Computed values

Zn3GaAlSe6 (space group R3m) by MACE-MPA-0 (machine-learned potential) (remark: without LO-TO splitting) → top zone-centre optical mode 315 1/cm
tetragonal Cs1 Nb3 O10 Sr2 (space group P4/mmm) by r²SCAN+D3(BJ)-ATM (remark: without LO-TO splitting) → top zone-centre optical mode 947 1/cm
hexagonal Mo3 Ni1 Rh2 (space group P-6m2) by GGA-PBEsol (remark: without LO-TO splitting) → top zone-centre optical mode 246 1/cm
tetragonal Mg1 Pd3 Ti2 (space group P4/mmm) by HSE (remark: without LO-TO splitting) → top zone-centre optical mode 267 1/cm
Zn2SnSe4 (space group I-4) by LDA (remark: without LO-TO splitting) → top zone-centre optical mode 242 1/cm
rhombohedral Cu2 Ni3 (space group R-3m), under an applied pressure of 8 GPa by EAM (force field) (remark: without LO-TO splitting) → top zone-centre optical mode 322 1/cm
SnBr2I2 (space group C2/c) by HSE06+D3(BJ) (remark: without LO-TO splitting) → top zone-centre optical mode 270 1/cm
trigonal ordered ZnSe0.5Te0.5 (space group P3m1), under an applied pressure of 1 GPa by r²SCAN (remark: without LO-TO splitting) → top zone-centre optical mode 236 1/cm
tetragonal Cd1 Mg2 Zr2 (space group I4/mmm), in the Mg2Zr2Zn lattice by MACE-MPA-0 (machine-learned potential) (remark: without LO-TO splitting) → top zone-centre optical mode 254 1/cm
tetragonal titanium nickelide (space group P4/nmm) by HSE (remark: without LO-TO splitting) → top zone-centre optical mode 275 1/cm
rhombohedral La2 O6 Pb1 Sn1 (space group R-3) by GGA-PBEsol (remark: without LO-TO splitting) → top zone-centre optical mode 589 1/cm
cubic Pb1 Se4 Zn3 (space group P-43m), in the PbZn3S4 lattice by r²SCAN (remark: without LO-TO splitting) → top zone-centre optical mode 250 1/cm
orthorhombic La1 Ni4 Zn1 (space group Cmmm), in the LaPd4Zn lattice by MACE-MPA-0 (machine-learned potential) (remark: without LO-TO splitting) → top zone-centre optical mode 165 1/cm
GaAl5P5As (space group Cm), -2% biaxial strain in the (001) plane by GGA-PBEsol (remark: without LO-TO splitting) → top zone-centre optical mode 451 1/cm
Cs2Li2PtO4 (space group C2/m) by GGA-PBEsol (remark: without LO-TO splitting) → top zone-centre optical mode 704 1/cm
tetragonal tripotassium orthovanadate (space group I-42m), -1% equibiaxial strain in (001) by r²SCAN (remark: without LO-TO splitting) → top zone-centre optical mode 831 1/cm
KGaTe2 (space group I-42d) by BEEF-vdW (remark: without LO-TO splitting) → top zone-centre optical mode 195 1/cm
rhombohedral germanium(II) selenide (space group R-3m), +2.4% shear deformation between [1-100] and [11-20] by r²SCAN+rVV10 (remark: without LO-TO splitting) → top zone-centre optical mode 258 1/cm [measured: unstrained GeSe (gamma, hexagonal layered, P63mc): highest zone-centre phonon 269 cm⁻¹ (Raman spectroscopy)]
tetragonal Au3 Ga2 Zn1 (space group P4/mmm) by MACE-MPA-0 (machine-learned potential) (remark: without LO-TO splitting) → top zone-centre optical mode 145 1/cm
monoclinic Pb1 Pd1 S4 (space group C2/m) by rVV10 (remark: without LO-TO splitting) → top zone-centre optical mode 294 1/cm
rhombohedral Ba1 Ga1 (space group R-3m), uniaxial strain ∥ [11-20]: +1.5% by r²SCAN (remark: without LO-TO splitting) → top zone-centre optical mode 211 1/cm
K2MgGeS4 (space group I-42m) by GGA-PBEsol (remark: without LO-TO splitting) → top zone-centre optical mode 392 1/cm
Hg2Pb5S4Se3 (space group R3m) by PET-OMat-S (machine-learned potential) (remark: without LO-TO splitting) → top zone-centre optical mode 214 1/cm
TiNi3Li2 (space group P4/mmm) by GGA-PBEsol (remark: without LO-TO splitting) → top zone-centre optical mode 533 1/cm
rhombohedral ordered Sn0.2Ge0.8S0.4Se0.6 (space group R3m) by PET-OMat-S (machine-learned potential) (remark: without LO-TO splitting) → top zone-centre optical mode 261 1/cm
C49 titanium disilicide (space group Cmcm), uniaxial strain ∥ [001]: +4.5% by HSE (remark: without LO-TO splitting) → top zone-centre optical mode 438 1/cm
CaIrGe2 (space group R-3m) by HSE12s (remark: without LO-TO splitting) → top zone-centre optical mode 221 1/cm
Sr2Cu2MgO2Se2 (space group I4/mmm) by GGA-PBEsol (remark: without LO-TO splitting) → top zone-centre optical mode 561 1/cm
cubic lead(II) titanate (space group Pm-3m), in the PbWO3 lattice by LDA (remark: without LO-TO splitting) → top zone-centre optical mode 448 1/cm [measured: unstrained PbTiO3 (tetragonal, P4mm): highest zone-centre phonon 794 cm⁻¹ (single crystal, A1(LO3) mode, Raman)]
tetragonal Ag2 Ba1 Mg1 Si1 (space group I-4m2), in the BaMgAg2Al lattice by HSE (remark: without LO-TO splitting) → top zone-centre optical mode 202 1/cm
Ti4WC4 (space group I4/m) by HSE (remark: without LO-TO splitting) → top zone-centre optical mode 722 1/cm
tetragonal Nb1 O6 Pb2 Ti1 (space group P4/mmm), under biaxial strain of +2% in the (001) plane, other dimensions fixed by HSE (remark: without LO-TO splitting) → top zone-centre optical mode 592 1/cm